tetragonal F<sub>4</sub>MgZn (I4<sub>1</sub>/amd) was studied in HSE06@PBE, where its calculated band gap equals 6.59 eV. trigonal N<sub>6</sub>W<sub>5</sub>Zr (P-31m) (uniaxial [1-100] strain of -0.5%) was studied in DFT-PBE, where its mean transverse strain equals 0.146 %. Within DFT (LDA), L12 Fe<sub>3</sub>Ga (uniaxial [001] strain of -0.8%) is found to have a density of states within about 0.2 eV of the Fermi level of 0.761 states/eV per atom, a spin polarisation near the Fermi level of 6.40 %, a largest spin moment on one atom of 2.137 μB, an energy relative to the unstrained cell of 0.186 meV/atom and a uniaxial stress, positive in tension of -0.548 GPa. As measured, unstrained Fe3Ga (Fm-3m) has an ordered moment of 2.18 μB (for Fe, 298 K, site D). cubic BAs (F-43m) (+1% biaxial strain in the (001) plane) was studied in DFT-PBE, where its lowest optical phonon at the zone centre (negative if imaginary) equals 667.9 cm⁻¹ and its mean electronic relative permittivity equals 9.940. trigonal CdMgS<sub>2</sub> (P3m1) was studied in DFT-PBE (remark: without LO-TO splitting), where its top optical phonon equals 314 cm⁻¹. AuCr2MnO4 (C2/m) was studied in MACE-MPA-0 (machine-learned potential), where its shear modulus (Hill average) equals 39.61 GPa and its Young's modulus (Hill average) equals 107.5 GPa. cubic O<sub>4</sub>WZn (F-43m) (at the lattice parameters of ZnTeO<sub>4</sub>) was studied in HSE06@PBE, where its calculated smallest direct gap equals 6.660 eV. Within PBE+D3(BJ), hexagonal AlB<sub>7</sub>P<sub>8</sub> (P-6m2) (pressurized to 6 GPa) is found to have a change in volume of -12.15 %. LaAgOSe (I41md) (at 6 GPa) was studied in PET-MAD-S 1.6+D3(BJ) (machine-learned potential), where its volume equals 18.6 Å³ per atom. Within LAK, cubic AlN (Fm-3m) (-4.5% equibiaxial strain in (110)) is found to have a volume of 7.6 Å³ per atom. In the lab, unstrained AlN (P63mc) shows a volume of 10.43 Å³/atom (diffraction). hexagonal Mg<sub>2</sub>Sr (P6<sub>3</sub>/mmc) was studied in DFT-PBE (remark: doubtful: it includes the strain energy of another functional's geometry), where its energy of formation equals -0.09 eV per atom. In experiments on it, the formation enthalpy is -21.3 kJ/mol (MgZn2 type (C14), 298 K). MnP-type FeAs (Pnma) was studied in DFT-PBE, where its volume equals 13.5 Å³ per atom. As measured, it has a volume of 13.82 Å³/atom (diffraction). monoclinic Ge<sub>3</sub>Se<sub>4</sub>Sn (Pm) (uniaxial [010] strain of -0.75%) was studied in DFT (LDA), where its volume equals 22.3 Å³ per atom. cubic Fe<sub>3</sub>O<sub>4</sub> (F-43m) was studied in AM05, where its density of states within about 0.4 eV of the Fermi level equals 0.807 states/eV per atom, its spin polarisation near the Fermi level equals -30.03 % and its largest spin moment on one atom equals 3.758 μB. Experiment gives Fe3O4 (Fd-3m) an ordered moment of 3.82 μB (for Fe, A site, polarized neutron diffraction). Within DFT-r2SCAN, Sn3SiO8 (C2/m) (-1% biaxial strain in the (001) plane) is found to have a hole mass (harmonic mean over directions) of 1.542 m_e, an energy relative to the unstrained cell of 2.422 meV/atom and a mean in-plane stress, positive in tension of -3.423 GPa. Within MACE-MPA-0 (machine-learned potential), cubic AlCr<sub>4</sub>CuS<sub>8</sub> (F-43m) (-1% equibiaxial strain in (111)) is found to have an energy relative to the unstrained cell of 1.825 meV/atom and a mean in-plane stress, positive in tension of -1.672 GPa.